Compound, Space group, System, Functional, Remark, Result, lab value
Hf2SnSiO8, I-4m2, -, MACE-MPA-0 (machine-learned potential), -, elastic constant C44 28.37 GPa; Poisson's ratio (Hill average) 0.378; longitudinal speed of sound in a polycrystal 6.142 km/s; transverse speed of sound in a polycrystal 2.718 km/s; elastic Debye temperature 395.9 K, -
niobium monoarsenide, I41md, -, MACE-MPA-0 (machine-learned potential), -, elastic constant C44 93.51 GPa, -
4H diamond (C), P63/mmc, -, PET-OMAD-S (machine-learned potential), -, elastic constant C44 438.5 GPa; Poisson's ratio (Hill average) 0.088; Vickers hardness (empirical estimate) 73.04 GPa; longitudinal speed of sound in a polycrystal 17.39 km/s; transverse speed of sound in a polycrystal 11.68 km/s; elastic Debye temperature 2136 K, "C (Fd-3m): Debye temperature = 2230 K (compiled low-temperature limit); C (diamond, Fd-3m): Poisson's ratio = 0.07 (298 K), microindentation hardness = 8000 kgf/mm² (50 g load), longitudinal speed of sound = 18.2 km/s (298 K), transverse speed of sound = 12.8 km/s"
Al3As2P, P3m1, -, PET-MAD-S 1.6+D3(BJ) (machine-learned potential), -, elastic constant C44 37.08 GPa; Poisson's ratio (Hill average) 0.259; Vickers hardness (empirical estimate) 6.384 GPa; longitudinal speed of sound in a polycrystal 6.248 km/s; transverse speed of sound in a polycrystal 3.565 km/s; elastic Debye temperature 422.4 K, -
GeSi9, I-4, -, SevenNet-0 (machine-learned potential), -, elastic constant C44 52.40 GPa; Poisson's ratio (Hill average) 0.280; Vickers hardness (empirical estimate) 6.954 GPa; longitudinal speed of sound in a polycrystal 7.591 km/s; transverse speed of sound in a polycrystal 4.199 km/s; elastic Debye temperature 507.4 K, -
GdAuSb2, P4/nmm, -, MACE-MPA-0 (machine-learned potential), -, elastic constant C44 39.44 GPa, -
InGaN2, P3m1, -, PET-OMat-S (machine-learned potential), -, elastic constant C44 66.34 GPa, -
Fe3TlS3, P63/m, -, PET-OMat-S (machine-learned potential), -, elastic constant C44 9.67 GPa; Poisson's ratio (Hill average) 0.185, -
Pt, Fm-3m, -, DFT-LDA, -, elastic constant C44 78.50 GPa; Poisson's ratio (Hill average) 0.397; longitudinal speed of sound in a polycrystal 4.264 km/s; transverse speed of sound in a polycrystal 1.761 km/s; elastic Debye temperature 241.9 K, "C44 = 73.4 GPa (single crystal, 300 K, inelastic X-ray scattering), Poisson's ratio = 0.38 (polycrystal, 295 K), longitudinal speed of sound = 4080 m/s, or 4.08 km/s (fcc, 293 K), transverse speed of sound = 1.67 km/s (298 K), Debye temperature = 220 K (298 K, calorimetric, from heat capacity)"
ScCu2GaO4, P-3m1, -, MACE-MPA-0 (machine-learned potential), -, elastic constant C44 25.56 GPa; Poisson's ratio (Hill average) 0.344; longitudinal speed of sound in a polycrystal 6.120 km/s; transverse speed of sound in a polycrystal 2.984 km/s; elastic Debye temperature 431.0 K, -
strontium tungsten oxide, I41/amd, -, PET-MAD-S 1.6 (machine-learned potential), -, elastic constant C44 21.32 GPa; Poisson's ratio (Hill average) 0.343; longitudinal speed of sound in a polycrystal 4.254 km/s; transverse speed of sound in a polycrystal 2.079 km/s; elastic Debye temperature 270.7 K, -
AlBNP, P-6m2, -, PET-MAD-S 1.6+D3(BJ) (machine-learned potential), -, elastic constant C44 6.08 GPa; Poisson's ratio (Hill average) 0.252, -
NiO, R-3m, -, DFT (PBE), -, elastic constant C44 93.76 GPa; largest spin moment on one atom 1.350 μB; Poisson's ratio (Hill average) 0.327; longitudinal speed of sound in a polycrystal 6.654 km/s; transverse speed of sound in a polycrystal 3.373 km/s; elastic Debye temperature 537.1 K, "ordered moment = 1.8 μB (NaCl type, rhombohedrally distorted, for Ni), Poisson's ratio = 0.28 (single crystal, 298 K, Voigt-Reuss-Hill average of measured pseudocubic elastic constants), longitudinal speed of sound = 6.58 km/s (trigonal, single crystal, 296 K, Hill average from single-crystal constants, ultrasonic pulse), transverse speed of sound = 3.614 km/s (trigonal, single crystal, 300 K, Hill average from single-crystal constants, ultrasonic pulse), Debye temperature = 579.2 K (trigonal, single crystal, 296 K, from elastic constants, ultrasonic pulse)"
Cu2CdTiSe4, I-42m, -, SevenNet-l3i5 (machine-learned potential), -, elastic constant C44 18.63 GPa; Poisson's ratio (Hill average) 0.383; longitudinal speed of sound in a polycrystal 3.811 km/s; transverse speed of sound in a polycrystal 1.659 km/s; elastic Debye temperature 192.8 K, -
fcc gold, -, -, DFT (PBE), -, elastic constant C44 29.95 GPa; Poisson's ratio (Hill average) 0.433; longitudinal speed of sound in a polycrystal 3.079 km/s; transverse speed of sound in a polycrystal 1.059 km/s; elastic Debye temperature 137.1 K, "C44 = 42 GPa (fcc, 298 K), Poisson's ratio = 0.42 (fcc, as drawn), longitudinal speed of sound = 3.24 km/s (polycrystal, 295 K), transverse speed of sound = 1200 m/s, or 1.2 km/s (293 K, hard drawn), Debye temperature = 175 K (from electrical resistivity)"
anti-Ruddlesden-Popper Ca4Sb2O, I4/mmm, -, PET-OMAD-S (machine-learned potential), -, elastic constant C44 27.95 GPa; Poisson's ratio (Hill average) 0.228; longitudinal speed of sound in a polycrystal 4.892 km/s; transverse speed of sound in a polycrystal 2.905 km/s; elastic Debye temperature 328.5 K, -
AgCuAl2S4, I-4, -, MACE-MPA-0 (machine-learned potential), -, elastic constant C44 31.55 GPa; Poisson's ratio (Hill average) 0.348; longitudinal speed of sound in a polycrystal 5.165 km/s; transverse speed of sound in a polycrystal 2.495 km/s; elastic Debye temperature 306.4 K, -
SiGe, P-6m2, -, GFN1-xTB (tight binding), -, elastic constant C44 28.74 GPa; Poisson's ratio (Hill average) 0.288; Vickers hardness (empirical estimate) 5.642 GPa; longitudinal speed of sound in a polycrystal 5.900 km/s; transverse speed of sound in a polycrystal 3.219 km/s; elastic Debye temperature 374.8 K, -
CSiO4, I41md, -, SevenNet-l3i5 (machine-learned potential), -, elastic constant C44 112.9 GPa; Poisson's ratio (Hill average) 0.313; longitudinal speed of sound in a polycrystal 9.567 km/s; transverse speed of sound in a polycrystal 4.994 km/s; elastic Debye temperature 778.1 K, -
K4PI, R-3m, -, DFT (PBEsol), "doubtful: differences from other cells or methods may come from unequal k-meshes, smearings or other settings", elastic constant C44 5.55 GPa, -
Ba3Sn2TiO9, P4/mmm, -, MACE-MPA-0 (machine-learned potential), -, elastic constant C44 88.28 GPa; Poisson's ratio (Hill average) 0.243; longitudinal speed of sound in a polycrystal 6.246 km/s; transverse speed of sound in a polycrystal 3.639 km/s; elastic Debye temperature 497.4 K, -
RuNi2Cu, P-6m2, -, PET-OMat-S (machine-learned potential), -, elastic constant C44 70.07 GPa; Poisson's ratio (Hill average) 0.320; longitudinal speed of sound in a polycrystal 5.528 km/s; transverse speed of sound in a polycrystal 2.843 km/s; elastic Debye temperature 414.6 K, -
NbSi4C5, R3m, -, PET-OMat-S (machine-learned potential), -, elastic constant C44 46.60 GPa; Poisson's ratio (Hill average) 0.287; longitudinal speed of sound in a polycrystal 9.151 km/s; transverse speed of sound in a polycrystal 4.998 km/s; elastic Debye temperature 740.3 K, -
VMo2CrN4, P-6m2, -, MACE-MPA-0 (machine-learned potential), -, elastic constant C44 166.8 GPa; Poisson's ratio (Hill average) 0.293; longitudinal speed of sound in a polycrystal 8.939 km/s; transverse speed of sound in a polycrystal 4.838 km/s; elastic Debye temperature 764.4 K, -
HfNb2CN2, P3m1, -, MACE-MPA-0 (machine-learned potential), -, elastic constant C44 171.2 GPa; Poisson's ratio (Hill average) 0.322; longitudinal speed of sound in a polycrystal 6.958 km/s; transverse speed of sound in a polycrystal 3.563 km/s; elastic Debye temperature 529.2 K, -
Mg4PbP2Bi2, P4/mmm, -, MACE-MPA-0 (machine-learned potential), -, elastic constant C44 8.45 GPa; Poisson's ratio (Hill average) 0.357; longitudinal speed of sound in a polycrystal 3.427 km/s; transverse speed of sound in a polycrystal 1.617 km/s; elastic Debye temperature 177.0 K, -
Cd2SnS3, P-3m1, -, PET-OMat-S (machine-learned potential), -, elastic constant C44 27.60 GPa; Poisson's ratio (Hill average) 0.316; longitudinal speed of sound in a polycrystal 4.228 km/s; transverse speed of sound in a polycrystal 2.194 km/s; elastic Debye temperature 260.0 K, -
rock-salt vanadium mononitride, Fm-3m, with the lattice vectors of VC, DFT (PBE), -, elastic constant C44 122.5 GPa; largest spin moment on one atom 0.001 μB; Poisson's ratio (Hill average) 0.278; longitudinal speed of sound in a polycrystal 8.926 km/s; transverse speed of sound in a polycrystal 4.952 km/s; elastic Debye temperature 790.7 K, "VN (Fm-3m): C44 = 133 GPa (film, line-focus acoustic microscopy), Poisson's ratio = 0.256 (film, VRH average of measured elastic constants); unstrained VN (Fm-3m): Debye temperature = 420 K (calorimetric)"
TaHfC2, P-3m1, -, PET-OMAD-S (machine-learned potential), -, elastic constant C44 117.2 GPa; Poisson's ratio (Hill average) 0.254; longitudinal speed of sound in a polycrystal 5.865 km/s; transverse speed of sound in a polycrystal 3.368 km/s; elastic Debye temperature 484.6 K, -
CdHgSe2, P3m1, with the lattice vectors of CdHgS2, Stillinger-Weber (force field), -, elastic constant C44 23.83 GPa; Poisson's ratio (Hill average) 0.337; longitudinal speed of sound in a polycrystal 3.701 km/s; transverse speed of sound in a polycrystal 1.836 km/s; elastic Debye temperature 209.8 K, -
InS, P63/mmc, -, PET-OMAD-S+D3(BJ) (machine-learned potential), -, elastic constant C44 10.73 GPa; Poisson's ratio (Hill average) 0.283, -
LaEuRu4Al6, P6/mmm, -, MACE-MPA-0 (machine-learned potential), -, elastic constant C44 69.48 GPa, -